Simulation summary

Within r2SCAN, the (001) surface of Ti4N5 (I4/m) is found to have an adsorption energy of whole H2 in r2SCAN of -0.09 eV. Within VASP (PBEsol), InAs:Be ([Be] = 10^20.18 cm⁻³, growth temperature 900 °C, anion share 0.6) (remark: in holes, at the solubility limit) is found to have a log10 of the doping limit per cm³ of 20.22. Within r2SCAN+rVV10, Ca2PCl (Fd-3m, No. 227) is found to have a density of 2.42 g/cm³, an energy above competing phases of 20 meV/atom and a cohesive energy of 4.28 eV/atom. CsCeO2F (P4/mmm, No. 123) was studied in r2SCAN+rVV10, where its net magnetic moment equals 0.0 μB/atom. A (20-1) slab of monoclinic silicon monoarsenide was studied in r2SCAN+rVV10, where its semilocal ionisation energy equals 4.80 eV and its semilocal electron affinity equals 3.95 eV. fluorite-type barium dibromide was studied in an estimate of Eu²⁺'s light (r2SCAN+U ΔSCF and a learned potential's force constants, scaled to measurement), where its estimated energy of Eu²⁺'s 5d-4f emission equals 3.11 eV. ScPd3 (P63/mmc) was studied in r2SCAN, where its density equals 9.56 g/cm³, its cohesive energy equals 4.92 eV/atom and its states at Fermi level equals 0.286 per eV per atom. dilute Sb in Ag (415 °C, −0.5 GPa) was studied in PBEsol (remark: positive pressure is hydrostatic tension), where its solute-vacancy binding energy equals 0.225 eV, its exchange barrier equals 0.515 eV and its attempt frequency equals 2.10 THz. KCoS2 (P-3m1, No. 164) was studied in r2SCAN+rVV10, where its formation energy equals -0.8 eV/atom. GaAs-based alloy (GaP fraction: 20%, dopant: Hg, doping level: 10^16.7/cm³, growth temp.: 1000 °C, anion share: 0.4) was studied in VASP (PBEsol with hybrid band edges), where its log10 of the holes per cm³ equals 16.65 and its supersaturation equals -0.534 eV. Ga2PTe (R3m, No. 160) was studied in r2SCAN+rVV10, where its net magnetic moment equals 0.0 μB/atom. BaCaNi2Si2 (Pmc21) was studied in r2SCAN, where its volume equals 22 Å³/atom. A H interstitial (H_i) in Na2ThTe3 (C2/m, No. 12) was studied in r2SCAN+rVV10, against HSE06's band edges, where its defect's donor level, below the conduction-band bottom equals 1.30 eV, its interstitial hydrogen's acceptor level above the valence-band top equals 0.98 eV and its defect's deepest level, from the nearer band edge equals 0.98 eV. In the lab, CuFeO2 (R-3m) shows a volume of 11.41 Å³/atom (diffraction). delafossite copper(I) ferrite was studied in r2SCAN+U, where its volume equals 11 Å³/atom. Si: the Si(001) surface with 1 Ge and 2 Si added, structure e8dd0e was studied in our DFT code (PBEsol), where its energy from the start equals 0.20 eV. Within r2SCAN, Ca7Ag4Si4 (P-43m) is found to have a volume of 24 Å³/atom. BiHg2O(BO3) (Cm, No. 8) was studied in HSE06, where its calculated least direct gap equals 2.60 eV. Within r2SCAN, a (118) slab of BaPd2As2 (I4/mmm, No. 139) is found to have a work function of 3.5 eV. Within r2SCAN, Ir7Al (Fm-3m) is found to have a net magnetic moment of 0.0 μB/atom. Ba2MgH6 (P-3m1, No. 164) was studied in r2SCAN, where its calculated least direct gap equals 3.56 eV. Sc2MgPo2Te2 (R-3m, No. 166) was studied in PBEsol, where its net magnetic moment equals 0.0 μB/atom. Within VASP (PBEsol), WSe2-based alloy (WS2 fraction: 10%, dopant: Nb, doping level: 10^19.33/cm³, growth temp.: 800 °C, anion share: 0) is found to have a log10 of the holes per cm³ of 19.00, a log10 of the solubility per cm³ of 20.79 and a supersaturation of -0.693 eV. the Br-Si(O)-O-Si-H dimer structure at +1% strain was studied in VASP (PBE, initial state), where its Si 2p shift of the right atom equals 0.38 eV. YF3 (P63/m) was studied in PBEsol ΔSCF, scaled to measurement, where its estimated energy of Ce³⁺'s lowest 4f-5d absorption equals 5.31 eV.